PET-MAD-S 1.6 (machine-learned potential) gives Ba2AuAgAs2 [Amm2] a volume of 27.6 Å³/atom.

r2SCAN+D3(BJ)-ATM gives zinc-blende InP [F-43m] (+0.8% uniaxial strain along [110]) a volume of 25.6 Å³/atom. Measurements on unstrained InP (F-43m) find a volume of 25.03 Å³/atom (diffraction).

r2SCAN+D3(BJ)-ATM predicts that SrZnSO5 [C2/c] has a volume of 10.9 Å³/atom.

r2SCAN+D4+SOC gives MgHgZnCdTe4 [Cm] ((010) biaxial strain, ε = -1%) a volume of 32.4 Å³/atom.

SevenNet-l3i5 (machine-learned potential) gives BeAg2TiS4 [I-42m] a volume of 20.6 Å³/atom.

hybrid DFT (HSE06) gives Cd2OSe [I-42d] a volume of 21.6 Å³/atom.

vdW-DF-C09 gives CuAlS2 [P6_3/mmc] (uniaxially strained by +1.2% along [11-20]) a volume of 18.7 Å³/atom. As measured, unstrained CuAlS2 (I-42d) has a volume of 18.38 Å³/atom (diffraction).

SevenNet-l3i5+D3(BJ) (machine-learned potential) gives Ge2SSe3 [Cm] ((001) biaxial strain, ε = -1.2%) (remark: doubtful: it relaxed to a cell whose proportions differ from the given one's by over 8%) a volume of 26.2 Å³/atom.

DFT-LDA predicts that B2 RuSi has a volume of 12.1 Å³/atom.

MACE-MPA-0 (machine-learned potential) predicts that pyrite-type SiO2 has a volume of 7.5 Å³/atom. Measurements on SiO2 (P3221) find a volume of 13.03 Å³/atom (diffraction).

DFT (r2SCAN) gives In3GaAlP5 [Cm] (at 4 GPa) a volume of 22.4 Å³/atom.

MACE-MPA-0 (machine-learned potential) predicts that Nb2RuNiSn2 [I-42d] has a volume of 19.1 Å³/atom.

PET-OMat-S (machine-learned potential) predicts that Ba3Lu4O9 [R3] (uniaxially strained by -0.75% along [1-100]) has a volume of 16.3 Å³/atom. Experimentally, unstrained Ba3Lu4O9 (R3) has a volume of 16.24 Å³/atom (diffraction).

DFT (PBEsol) predicts that Mn3Pt [Pm-3m] has a volume of 11.6 Å³/atom.

DFT (r2SCAN) gives SnSiO4 [C222_1] a volume of 16.1 Å³/atom.

optB88-vdW gives AlInS2Se [Cc] a volume of 27.5 Å³/atom.

HISS predicts that Y2Sc2Se3S [Pm] ((001) biaxial strain, ε = -3%) has a volume of 20.5 Å³/atom.

PET-OMat-S+D3(BJ) (machine-learned potential) predicts that PbF4 [I4/mmm] (+1.5% biaxial strain in the (001) plane) has a volume of 15.7 Å³/atom. When unstrained PbF4 (I4/mmm) is measured, the volume is 14.48 Å³/atom (diffraction).

DFT (r2SCAN) gives LaScNi4In2 [P-6m2] a volume of 17.7 Å³/atom.

WC predicts that CsI2 [C2/m] has a volume of 52.7 Å³/atom.

TM predicts that Hf2TiNbN4 [P2/m] has a volume of 10.8 Å³/atom.

r2SCAN+D3(BJ)-ATM gives Ru3As2P10 [P1] a volume of 16.0 Å³/atom.

AM05 predicts that CaAg2GeS4 [I222] (+0.75% uniaxial strain along [100]) has a volume of 21.3 Å³/atom.

r2SCAN+SOC gives TaNbCo3Cu [R3m] (-1.5% biaxial strain in the (0001) plane) a volume of 12.4 Å³/atom.

PET-OMAD-S (machine-learned potential) predicts that rock-salt AgCl [Fm-3m] has a volume of 20.2 Å³/atom. In experiments on it, the volume is 21.33 Å³/atom (diffraction).

optB88-vdW gives YFe2Ga2C [P4/mmm] ((001) biaxial strain, ε = -3%) a volume of 13.2 Å³/atom.

rigid-ion Morse (force field) gives Ca2MgO3 [Immm] (external pressure of 4.5 GPa) a volume of 11.9 Å³/atom.

PET-OMAD-S (machine-learned potential) predicts that Sn4S5 [I4/m] ((110) biaxial strain, ε = -1.2%) has a volume of 23.4 Å³/atom.

rVV10 predicts that BiSbTe5 [Cm] (uniaxially strained by -1% along [010]) has a volume of 37.2 Å³/atom.

DFT (r2SCAN) gives TiAl2 [Cmcm] a volume of 16.0 Å³/atom. Experiment gives TiAl2 (Cmmm) a volume of 16.09 Å³/atom (diffraction).

DFT (PBEsol) predicts that LiNbO3-type ZnSnO3 (uniaxially strained by +3% along [1-100]) has a volume of 11.4 Å³/atom.

PET-MAD-S 1.6 (machine-learned potential) predicts that NaNbO2 [P63/mmc] has a volume of 10.9 Å³/atom. As measured, NaNbO2 (P63/mmc) has a volume of 11.01 Å³/atom (diffraction).